Calculated properties

## CsBrF2 in Pnnm
DFT (PBEsol) results
volume per atom: 27.3 A^3/atom

## Ga2TeS in P63mc
MACE-MPA-0+D3(BJ) (machine-learned potential) results
volume per atom: 25.9 A^3/atom

## ZnIn2S2Se2 in P1, under an applied pressure of 4 GPa
r2SCAN+SOC results
volume per atom: 23.6 A^3/atom

## MoCu3 in Pmmn
HISS results
volume per atom: 12.7 A^3/atom

## ordered Zr0.5Ti0.5GeSb in P4mm
optB86b-vdW results
volume per atom: 20.1 A^3/atom

## NaCl2 in I4/mmm
hybrid DFT (HSE06) results
volume per atom: 28.6 A^3/atom

## C11b Ti2Pd, uniaxial strain ε = -2.25% along [100]
MS1 results
volume per atom: 15.9 A^3/atom
measured: unstrained Ti2Pd (I4/mmm): volume 16.00 Å³/atom (diffraction)

## SnSi3 in R-3m, -1.5% biaxial strain in the (0001) plane
HSE12s results
volume per atom: 22.8 A^3/atom